Calculated properties

Calculations on a random alloy of CuGaTe0.75Se1.25 in I-42d with r²SCAN+rVV10 yield an atomic volume of 23 Å^3/atom.
Calculations on orthorhombic Ra(NH3)2(BH4)2 in Pnc2 with r²SCAN+rVV10 yield an atomic volume of 10 Å^3/atom.
Calculations on tetragonal HfGeSe in P4/nmm with DFT (r2SCAN) yield an atomic volume of 19 Å^3/atom. Experiment gives HfGeSe (P4/nmm) a volume of 18.61 Å³/atom (diffraction).
With DFT (r2SCAN), we obtain for La2W2O9 in P-1 an atomic volume of 13 Å^3/atom. As measured, it has a volume of 13.37 Å³/atom (293 K, diffraction).
With r²SCAN+rVV10, we obtain for a random alloy of ZnTe0.489S0.511 in F-43m an atomic volume of 23 Å^3/atom.
Calculations on LaV3O9 in P21/m with DFT (r2SCAN) yield an atomic volume of 13 Å^3/atom.
Calculations on triclinic GeV2O6 in P-1 with DFT (r2SCAN) yield an atomic volume of 10 Å^3/atom.
Calculations on monoclinic LaCuTeS in P2_1/c with DFT (r2SCAN) yield an atomic volume of 24 Å^3/atom. In the lab, LaCuTeS (P21/c) shows a volume of 23.46 Å³/atom (153 K, diffraction).
With DFT (r2SCAN), we obtain for orthorhombic Ga2GeO5 in Pnnm an atomic volume of 12 Å^3/atom.
Calculations on a configurationally random alloy of MgSi0.625Ge0.375N2 in Pna2_1 with DFT (r2SCAN) yield an atomic volume of 11 Å^3/atom.
Calculations on a random alloy of CuW0.75Mo0.25O4 in P-1 with DFT (r2SCAN) yield an atomic volume of 11 Å^3/atom.
With DFT (r2SCAN), we obtain for orthorhombic strontium copper oxide (SrCuO2) in Cmcm an atomic volume of 14 Å^3/atom.
Calculations on full-Heusler Co2MnSi with DFT (r2SCAN) yield an atomic volume of 11 Å^3/atom. When it is measured, the volume is 11.09 Å³/atom (diffraction).
Calculations on hexagonal titanium iron arsenide (TiFeAs) in P-62m with DFT (r2SCAN) yield an atomic volume of 14 Å^3/atom.
With r²SCAN+U, we obtain for a configurationally random alloy of Y0.625Gd0.375TiO3 in Pnma an atomic volume of 12 Å^3/atom.
With DFT (r2SCAN), we obtain for a random alloy of YGe0.233Ga0.767 in Cmcm an atomic volume of 24 Å^3/atom.